First-principles data

At the r2SCAN level, PtNiGeSi [Pmn2₁] shows a cell volume per atom of 14.3 Å³ per atom.
According to HSE06, Ta₂WSi₆ (tantalum tungsten silicide) [C222] has a cell volume per atom of 14.0 Å³ per atom.
At the SevenNet-l3i5 (machine-learned potential) level, ZrAuGe₂ (zirconium gold germanide) [P4/nmm] shows a cell volume per atom of 18.4 Å³ per atom.
At the r2SCAN level, Pt3Si2 [Cmcm] shows a cell volume per atom of 15.0 Å³ per atom.
According to r2SCAN, RbNa2CuSe2 [I4mm] has a cell volume per atom of 30.2 Å³ per atom.
At the rVV10 level, ZrW₂O₈ (zirconium tungsten oxide) [P-3m1] (remark: doubtful: two programs disagree under rVV10) shows a cell volume per atom of 16.1 Å³ per atom. When ZrW2O8 (P213) is measured, the volume is 17.44 Å³/atom (diffraction).
According to PBEsol, intermetallic MgGa₃ [Pm-3m] has a cell volume per atom of 17.8 Å³ per atom.
According to MACE-MPA-0 (machine-learned potential), intermetallic TaTiCo₆ [P4/mmm] has a cell volume per atom of 11.9 Å³ per atom.
According to LDA, intermetallic AgCu₅ [P4/mmm] (+1.5% uniaxial strain along [110]) has a cell volume per atom of 11.9 Å³ per atom.
At the r2SCAN level, tetragonal scheelite BiVO4 [I41/a] (+2% biaxial strain in the (001) plane) shows a cell volume per atom of 12.9 Å³ per atom. Measurements on unstrained BiVO4 (Pbcn) find a volume of 13.44 Å³/atom (diffraction).
According to rSCAN, LaAlSeS [Pm] (-0.8% biaxial strain in the (001) plane) has a cell volume per atom of 23.6 Å³ per atom.
According to r2SCAN, MgHg₆Te₇ (magnesium mercury telluride) [R3m] (-0.8% uniaxial strain along [0001]) has a cell volume per atom of 35.1 Å³ per atom.
According to GAM, Ga₂SiS [I-42d] has a cell volume per atom of 22.9 Å³ per atom.
At the HSE06 level, SrBiAsO6 [P312] (-1.2% biaxial strain in the (0001) plane) shows a cell volume per atom of 13.9 Å³ per atom.
At the MS-PBEl level, RbKNaAs [P63mc] shows a cell volume per atom of 36.3 Å³ per atom.
According to r2SCAN, Sc₂SnO₅ (scandium tin oxide) [Cmc2₁] has a cell volume per atom of 11.8 Å³ per atom.